{"formula": "ZrO2", "sg": "P42/nmc", "case": "+0.75% shear strain between [001] and [110]", "xc": "HSE06 hybrid DFT", "avg. NN distance rNN [Å]": 2.072, "minimum first-shell distance around Zr [Å]": 2.072, "maximum first-shell bond length around zirconium [Å]": 2.073}
{"formula": "rhombohedral Sn2MgAs2", "sg": "R-3m, No. 166", "xc": "DFT (PBEsol)", "elastic stiffness constant C33 [GPa]": 72.91, "elastic stiffness constant C44 [GPa]": 34.86, "Poisson's ratio (Hill)": 0.273, "polycrystalline longitudinal elastic wave velocity vl [km s⁻¹]": 4.004, "vt (polycrystal) [km s⁻¹]": 2.238, "Debye temperature from elastic constants [K]": 258.5}
{"formula": "trigonal CuSc2GeO5", "sg": "P3m1, No. 156", "xc": "BEEF-vdW", "net spin moment [μB/atom]": 0.08}
{"formula": "trigonal SnPdTi6", "sg": "P3, No. 143", "xc": "HSE06 hybrid DFT", "formation energy from the elements [eV atom⁻¹]": -0.35}
{"formula": "hexagonal FeTa6Sb2", "sg": "P-62m, No. 189", "xc": "MACE-MPA-0 (machine-learned potential)", "G_Hill [GPa]": 68.60, "E_Hill [GPa]": 185.8, "elastic stiffness constant C11 [GPa]": 294.6, "elastic stiffness constant C12 [GPa]": 184.3, "elastic stiffness constant C13 [GPa]": 169.2, "elastic stiffness constant C33 [GPa]": 275.4}
{"formula": "monoclinic C6H2Cl2O4", "sg": "P21/c, No. 14", "case": "under 1.5 GPa", "xc": "rVV10", "volume [Å³ per atom]": 11.3, "expt.": "C6H2Cl2O4 (P21/c) at ambient pressure: volume = 12.31 Å³/atom (100 K, diffraction)"}
{"formula": "tetragonal Ru6TiScB", "sg": "P4/nmm, No. 129", "xc": "DFT-LDA", "remark": "doubtful: it includes the strain energy of another functional's geometry", "relative energy vs. F-43m ordering [meV atom⁻¹]": -16.72}
{"formula": "orthorhombic SnSi2O6", "sg": "C222, No. 21", "case": "under biaxial strain of +2.4% in the (001) plane", "xc": "r2SCAN meta-GGA", "electron band mass [m₀]": 0.62}
{"formula": "trigonal In2TaTi3C2", "sg": "P3m1, No. 156", "xc": "DFT (PBEsol)", "D(E) averaged from about 0.2 eV below to about 0.2 eV above EF [states/eV per atom]": 0.362, "G_Hill [GPa]": 106.5, "E_Hill [GPa]": 259.2, "elastic stiffness constant C11 [GPa]": 306.9, "elastic stiffness constant C12 [GPa]": 75.32, "elastic stiffness constant C13 [GPa]": 85.01}
{"formula": "trigonal TiLiCs2Cl6", "sg": "P-3m1, No. 164", "xc": "r2SCAN meta-GGA", "net spin moment [μB/atom]": 0.10}
{"formula": "rhombohedral Ga3In2NSb4", "sg": "R3m, No. 160", "xc": "MACE-MPA-0 (machine-learned potential)", "volume [Å³ per atom]": 29.0}
{"formula": "Pd2AuNiSn4", "sg": "P-3m1", "xc": "r2SCAN meta-GGA", "D(E) averaged from about 0.2 eV below to about 0.2 eV above EF [states/eV per atom]": 0.410, "G_Hill [GPa]": 31.70, "E_Hill [GPa]": 86.84, "elastic stiffness constant C11 [GPa]": 136.6, "elastic stiffness constant C12 [GPa]": 100.8, "elastic stiffness constant C13 [GPa]": 94.73}
{"formula": "trigonal NaKPH", "sg": "P3m1, No. 156", "case": "-1.5% strain applied along the [11-20] axis", "xc": "r2SCAN meta-GGA", "calculated lowest direct band-gap energy E_dir [eV]": 1.855}
{"formula": "Hg2Zn5S5Se2", "sg": "R3m", "case": "-0.8% biaxial strain in the (0001) plane", "xc": "r2SCAN meta-GGA", "electron band mass [m₀]": 0.13}
{"formula": "CF4 phase II", "case": "under 3 GPa", "xc": "HSE06+D3", "volume [Å³ per atom]": 10.9, "expt.": "CF4 (C2/c) at ambient pressure: volume = 13.32 Å³/atom (diffraction)"}
{"formula": "monoclinic KSbBr4", "sg": "C2/m, No. 12", "xc": "PBEsol+D3", "frequency of the lowest Γ-point optical mode (negative values denote imaginary frequencies) [cm⁻¹]": 34.32}
{"formula": "hexagonal Pt3Re", "sg": "P63/mmc, No. 194", "xc": "r2SCAN meta-GGA", "remark": "doubtful", "D(E) averaged from about 0.2 eV below to about 0.2 eV above EF [states/eV per atom]": 0.865}
{"formula": "orthorhombic Sn2IrMg", "sg": "Cmcm, No. 63", "xc": "r²SCAN+rVV10", "D(E) averaged from about 0.2 eV below to about 0.2 eV above EF [states/eV per atom]": 0.262}
{"formula": "tetragonal AgBa2SbO6", "sg": "I4/m, No. 87", "case": "-2.4% strain applied along the [001] axis", "xc": "revTPSS", "calculated lowest direct band-gap energy E_dir [eV]": 1.068}
{"formula": "monoclinic Al7Ni2Nb2Ta", "sg": "Cm, No. 8", "case": "under 4 GPa", "xc": "DFT (PBEsol)", "D(E) averaged from about 0.4 eV below to about 0.4 eV above EF [states/eV per atom]": 0.594}
{"formula": "Cu6Fe2SnS8", "sg": "P-4m2", "case": "+3% biaxial strain in the (001) plane, other dimensions held", "xc": "HSE06 hybrid DFT", "remark": "not the ground state", "net spin moment [μB/atom]": 0.47}
{"formula": "Ag6CdAl", "sg": "P4/mmm", "xc": "PET-OMat-S (machine-learned potential)", "volume [Å³ per atom]": 17.8}
{"formula": "monoclinic MoP2", "sg": "C2/m, No. 12", "case": "+1.2% strain applied along the [001] axis", "xc": "r2SCAN meta-GGA", "D(E) averaged from about 0.2 eV below to about 0.2 eV above EF [states/eV per atom]": 0.205, "strain-induced change in total energy [meV atom⁻¹]": 1.989, "axial stress under uniaxial loading (tensile positive) [GPa]": 3.787}
{"formula": "tetragonal ordered Nb3Mo0.25W0.75", "sg": "I4/mmm, No. 139", "case": "under biaxial strain of +1% in the (001) plane", "xc": "DFT (PBEsol)", "volume [Å³ per atom]": 17.0}
{"formula": "Ca2Ag3Ga", "sg": "R-3m", "xc": "r²SCAN+rVV10", "volume [Å³ per atom]": 21.0}
{"formula": "SnPtSSe3", "sg": "Cm", "xc": "rev-vdW-DF2", "formation energy from the elements [eV atom⁻¹]": -0.42}
{"formula": "orthorhombic AlGa2As3", "sg": "Cmc21, No. 36", "case": "-1% strain applied along the [100] axis", "xc": "GFN1-xTB (tight binding)", "strain-induced change in total energy [meV atom⁻¹]": 0.606, "axial stress under uniaxial loading (tensile positive) [GPa]": -0.851}
{"formula": "rhombohedral Fe3Zn2Ge", "sg": "R-3m, No. 166", "case": "parallel (FM) spin order", "xc": "PBEsol+SOC", "D(E) averaged from about 0.2 eV below to about 0.2 eV above EF [states/eV per atom]": 0.794, "max. atomic spin moment ms [Bohr magnetons]": 1.965, "magnitude of the largest atomic orbital magnetic moment [Bohr magnetons]": 0.063}
{"formula": "tetragonal Sn5Fe", "sg": "I4/mcm, No. 140", "xc": "DFT (PBEsol)", "elastic stiffness constant C13 [GPa]": 57.75, "elastic stiffness constant C33 [GPa]": 86.13, "elastic stiffness constant C44 [GPa]": 13.88, "max. atomic spin moment ms [Bohr magnetons]": 2.118, "Poisson's ratio (Hill)": 0.382, "polycrystalline longitudinal elastic wave velocity vl [km s⁻¹]": 3.322}
{"formula": "MgRuCo2C", "sg": "P4/mmm", "case": "-3% biaxial strain in the (001) plane", "xc": "r2SCAN meta-GGA", "remark": "doubtful", "volume [Å³ per atom]": 11.0}
{"formula": "rhombohedral AlCr2ScO6", "sg": "R3, No. 146", "xc": "r2SCAN meta-GGA", "G_Hill [GPa]": 116.5, "E_Hill [GPa]": 298.5, "elastic stiffness constant C11 [GPa]": 386.4, "elastic stiffness constant C12 [GPa]": 169.2, "elastic stiffness constant C13 [GPa]": 150.2, "elastic stiffness constant C33 [GPa]": 345.4}
{"formula": "Cs2Cu2HfSe4", "sg": "C222", "xc": "PET-OMat-S (machine-learned potential)", "G_Hill [GPa]": 17.49, "E_Hill [GPa]": 43.15, "Poisson's ratio (Hill)": 0.234, "polycrystalline longitudinal elastic wave velocity vl [km s⁻¹]": 3.004, "vt (polycrystal) [km s⁻¹]": 1.771, "Debye temperature from elastic constants [K]": 189.4}